Calculated properties

F6MgV (C2/m), (100)-plane biaxial strain: -2% | PBEsol | cell volume per atom 12.9 Å³ per atom
Ag7AuCa2P4 (Pm), (001)-plane biaxial strain: +1.2% | r2SCAN | cell volume per atom 18.9 Å³ per atom
ThSi2-type Si2Y, (110)-plane biaxial strain: -0.5% | r2SCAN | cell volume per atom 19.1 Å³ per atom [lab value: unstrained Si2Y (P6/mmm): volume = 17.53 Å³/atom (diffraction)]
AsAu2Ca2Sb (P3m1) | MACE-MPA-0 (machine-learned potential) | cell volume per atom 24.2 Å³ per atom